{"formula": "BiO2", "sg": "P42/mnm", "case": "at 8 GPa", "xc": "GGA-PBEsol", "electronic DOS in a window of about ±0.2 eV centered on the Fermi energy [states/eV per atom]": 0.352}
{"formula": "HfNb2MoN4", "sg": "Cm", "case": "+1.5% uniaxial strain along [001]", "xc": "LAK", "electronic DOS in a window of about ±0.2 eV centered on the Fermi energy [states/eV per atom]": 0.253}
{"formula": "HgInB2C2", "sg": "P-3m1", "xc": "rVV10", "electronic DOS in a window of about ±0.2 eV centered on the Fermi energy [states/eV per atom]": 0.334}
{"formula": "NiSe", "case": "sheet", "xc": "revPBE", "electronic DOS in a window of about ±0.2 eV centered on the Fermi energy [states/eV per atom]": 1.267}
{"formula": "Ru3Sb", "sg": "Pm-3m", "case": "keeping the Ni3Sb lattice", "xc": "GGA-PBE", "electronic DOS in a window of about ±0.2 eV centered on the Fermi energy [states/eV per atom]": 1.240, "G_H [GPa]": 132.1, "E_Hill [GPa]": 361.4, "elastic stiffness coefficient c11 [GPa]": 565.8, "elastic stiffness coefficient c12 [GPa]": 399.4, "elastic stiffness coefficient c44 [GPa]": 180.2}
{"formula": "TlInCo4", "sg": "P-6m2", "case": "at 6 GPa", "xc": "r²SCAN", "electronic DOS in a window of about ±0.2 eV centered on the Fermi energy [states/eV per atom]": 1.246, "spin polarisation near the Fermi level [%]": -72.34, "maximum site-projected spin moment [μ_B]": 1.901}
{"formula": "SnHfSe3Te", "sg": "Cm", "case": "ε_biax = +2% in the (100) plane", "xc": "DFT-LDA", "electronic DOS in a window of about ±0.2 eV centered on the Fermi energy [states/eV per atom]": 0.397}
{"formula": "NaBa3N", "sg": "P63/mmc", "xc": "optB88-vdW", "remark": "doubtful", "electronic DOS in a window of about ±0.2 eV centered on the Fermi energy [states/eV per atom]": 0.658}
{"formula": "GeSi3C3Sn", "sg": "P3m1", "case": "uniaxially strained by -0.8% along [11-20]", "xc": "revTPSS", "electronic DOS in a window of about ±0.2 eV centered on the Fermi energy [states/eV per atom]": 0.134}
{"formula": "Mo2Ni", "sg": "I4/mmm", "xc": "GGA-PBE", "electronic DOS in a window of about ±0.2 eV centered on the Fermi energy [states/eV per atom]": 1.499, "average band velocity magnitude at E_F [10⁵ m/s]": 1.958}
{"formula": "CdTaSe2", "sg": "P-6m2", "xc": "PBE+SOC", "electronic DOS in a window of about ±0.2 eV centered on the Fermi energy [states/eV per atom]": 0.600, "average band velocity magnitude at E_F [10⁵ m/s]": 4.069}
{"formula": "Ge2As2O5", "sg": "P-3m1", "case": "keeping the Ge2Sb2O5 lattice", "xc": "r²SCAN", "remark": "doubtful", "electronic DOS in a window of about ±0.2 eV centered on the Fermi energy [states/eV per atom]": 0.095}
{"formula": "SrSnBi2", "sg": "I4/mmm", "xc": "GGA-PBEsol", "electronic DOS in a window of about ±0.2 eV centered on the Fermi energy [states/eV per atom]": 0.593}
{"formula": "LaPd2P2", "sg": "I4/mmm", "case": "+2.4% biaxial strain in the (001) plane", "xc": "GGA-PBEsol", "electronic DOS in a window of about ±0.2 eV centered on the Fermi energy [states/eV per atom]": 0.318, "ΔE vs. the undeformed cell [meV atom⁻¹]": 9.893, "direction-averaged in-plane stress σ_ip (positive for tension) [GPa]": 3.800}
{"formula": "MnFeB8", "sg": "P2/m", "case": "+0.75% shear strain between [100] and [010]", "xc": "GGA-PBE", "remark": "doubtful", "electronic DOS in a window of about ±0.2 eV centered on the Fermi energy [states/eV per atom]": 0.190, "spin polarisation near the Fermi level [%]": -12.31}
{"formula": "Al2Ga", "sg": "P-3m1", "xc": "GGA-PBEsol", "electronic DOS in a window of about ±0.2 eV centered on the Fermi energy [states/eV per atom]": 0.371, "average band velocity magnitude at E_F [10⁵ m/s]": 13.70}
{"formula": "Pb3NBi", "sg": "Pm-3m", "xc": "DFT-LDA", "remark": "doubtful", "electronic DOS in a window of about ±0.2 eV centered on the Fermi energy [states/eV per atom]": 0.505}
{"formula": "Ga2B2PSb3", "sg": "R3m", "xc": "GGA-PBEsol", "electronic DOS in a window of about ±0.2 eV centered on the Fermi energy [states/eV per atom]": 0.103}
{"formula": "L12 Fe3Pt", "sg": "Pm-3m", "case": "at 12 GPa", "xc": "RPBE", "electronic DOS in a window of about ±0.2 eV centered on the Fermi energy [states/eV per atom]": 1.051, "spin polarisation near the Fermi level [%]": -59.04, "maximum site-projected spin moment [μ_B]": 2.673, "experimental value": "Fe3Pt (Cu3Au type, Pm-3m) at ambient pressure: ordered moment = 2.7 μB (for Fe, 4.2 K, atomically ordered)"}
{"formula": "beta′-AgZn", "sg": "Pm-3m", "xc": "GGA-PBE", "electronic DOS in a window of about ±0.2 eV centered on the Fermi energy [states/eV per atom]": 0.247, "average band velocity magnitude at E_F [10⁵ m/s]": 14.57}
{"formula": "VNbTiN3", "sg": "Imm2", "xc": "r2SCAN+rVV10", "electronic DOS in a window of about ±0.2 eV centered on the Fermi energy [states/eV per atom]": 0.444, "spin polarisation near the Fermi level [%]": 19.21, "maximum site-projected spin moment [μ_B]": 1.795}
{"formula": "NiPdSi2", "sg": "P21/m", "case": "ε_biax = -1% in the (001) plane", "xc": "GGA-PBEsol", "electronic DOS in a window of about ±0.2 eV centered on the Fermi energy [states/eV per atom]": 0.339, "ΔE vs. the undeformed cell [meV atom⁻¹]": 1.932, "direction-averaged in-plane stress σ_ip (positive for tension) [GPa]": -2.358}
{"formula": "GaSrSi2", "sg": "P4/mmm", "case": "at 0.5 GPa", "xc": "revPBE", "electronic DOS in a window of about ±0.2 eV centered on the Fermi energy [states/eV per atom]": 0.557}
{"formula": "Rh3Hf", "sg": "Pm-3m", "xc": "r²SCAN", "electronic DOS in a window of about ±0.2 eV centered on the Fermi energy [states/eV per atom]": 0.800, "average band velocity magnitude at E_F [10⁵ m/s]": 4.646, "temperature of fusion (T_fus) [K]": 2216, "experimental value": "melting point = 2278 K (quoted from Okamoto's review of the experimental Hf-Rh phase diagram)"}